Calculated properties

- PtTe2 (P63/mmc): r²SCAN+D3(BJ) V/N 26 Å^3/atom; vs expt.: PtTe2 (P-3m1): volume = 24.43 Å³/atom (diffraction)
- Be2AlGaSi2P6 (P1): GGA-PBEsol V/N 18 Å^3/atom
- TeCl4 (I41/amd): DFT-LDA theoretical min. direct gap 2.869 eV
- WCoGe (Pnma): r²SCAN near-Fermi-level density of states (DOS, window half-width ≈ 0.4 eV) 0.643 states/eV per atom
- HfMgO6Y2 (No. 148): vdW-DF3-opt2 V/N 13 Å^3/atom
- AlMgPt2 (No. 123), +1% strain along the [001] axis, no transverse cell relaxation: r²SCAN average nearest-neighbour interatomic distance 2.668 Å, shortest bond length from Mg to its first coordination sphere 2.844 Å, d_max from Mg to its first coordination shell 2.907 Å
- Ba2O12Pd2SeTe (No. 5), same cell size and shape as Ca2Pd2TeSeO12: HSE03 effective mass of electrons 1.56 mₑ
- AlGa2LuNi4 (No. 166): r²SCAN near-Fermi-level density of states (DOS, window half-width ≈ 0.2 eV) 0.447 states/eV per atom
- Fe3Mn (No. 166), under uniaxial strain of +1.2% in the [0001] direction: PET-OMat-S (machine-learned potential) V/N 11 Å^3/atom
- AuMgY2 (No. 225), under biaxial strain of +2% in the (111) plane, other dimensions fixed: DFT-LDA near-Fermi-level density of states (DOS, window half-width ≈ 0.2 eV) 0.906 states/eV per atom, average Fermi velocity 3.212 10⁵ m/s
- In2O6PbSn (No. 148), 1.5 GPa: DFT-LDA theoretical electronic band gap 1.8 eV
- orthorhombic barium indate: HSE theoretical min. direct gap 2.196 eV, median of the energy distribution of optical transitions 9.246 eV; vs expt.: optical gap = 2.94 eV (at an unstated temperature, by diffuse reflectance spectroscopy, on a polycrystal)
- ZrPd5Ga (P4/mmm), +2% uniaxial strain along [001]: DFT-LDA near-Fermi-level density of states (DOS, window half-width ≈ 0.2 eV) 0.187 states/eV per atom
- Cu3Zn4 (No. 139): HSE near-Fermi-level density of states (DOS, window half-width ≈ 0.2 eV) 0.197 states/eV per atom
- Mg4Ge3Se5Te2 (R3m), -1% biaxial strain in the (0001) plane: HSE V/N 22 Å^3/atom
- BeSe2Zn (No. 1): mBJ theoretical electronic band gap 3.6 eV
- Hf2PdSi2 (No. 12): MACE-MPA-0 (machine-learned potential) lowest zone-center optical phonon frequency (negative if imaginary) 77.52 1/cm
- Al2S5SeZn3 (No. 146): AM05 effective mass of electrons 0.21 mₑ
- Mn3Al2Sn (Cmmm): r²SCAN (remark: doubtful) V/N 15 Å^3/atom
- Ag2CuO4Os (No. 10): r²SCAN average distance from the Os site to its 6 nearest neighbors 2.000 Å
- Cd5Se7Zn2 (No. 160), +1% equibiaxial strain in (0001): HSE theoretical min. direct gap 1.590 eV, energy relative to the unstrained structure 1.244 meV per atom, half-trace of the in-plane stress tensor (compression negative) 0.911 GPa
- WSBr4 (tungsten thiotetrabromide) (No. 2), 0.5 GPa: HSE06+D3 unit-cell edge length a 6.458 Å, cell length b 7.378 Å, lattice parameter c 8.440 Å, D_calc 4.880 g/cc, average nearest-neighbour interatomic distance 2.319 Å, shortest bond length from Br to its first coordination sphere 2.430 Å; vs expt.: WSBr4 (P21/c) at ambient pressure: density = 5.06 g/cm³ (single crystal, X-ray density, X-ray diffraction)
- BiGa2Sb (No. 115): LC-ωPBE theoretical min. direct gap 4.224 eV
- AlCaIn2Mn (No. 123), same cell size and shape as BaMnAlIn2: HSE theoretical electronic band gap 0.0 eV
- massicot (lead monoxide), under uniaxial strain of +1% in the [010] direction: AK13 energy at which optical absorption first reaches 10 per micrometre 3.532 eV, optical reflectivity at a wavelength of 589 nm 17.81 %, index of refraction at 589 nm 2.460, absorption index k at 589 nm 0.000, index of refraction at 193 nm 2.064, absorption index k at 193 nm 1.447; vs expt.: unstrained PbO (massicot, Pbcm): refractive index = 2.61 (at 589 nm)
- As4Hf2Pd (No. 115): MVS near-Fermi-level density of states (DOS, window half-width ≈ 0.2 eV) 0.355 states/eV per atom
- C7H8S (No. 4), +1.2% equibiaxial strain in (010): r²SCAN+D4 hole eff. mass (directional harmonic avg.) 5.253 mₑ
- Pd4RhZn5 (No. 123): LAK near-Fermi-level density of states (DOS, window half-width ≈ 0.2 eV) 0.253 states/eV per atom
- MnRhNiIn (Pmmm): GGA-PBEsol heat of formation -0.1 eV atom⁻¹
- AuO6Sb3 (No. 10), 10 GPa: WC (remark: doubtful) hole eff. mass (directional harmonic avg.) 2.014 mₑ
- Co2Zn2AlSn (Amm2): GGA-PBEsol heat of formation -0.2 eV atom⁻¹
- AgAu2Cu2Ga2 (No. 12): r²SCAN heat of formation -0.1 eV atom⁻¹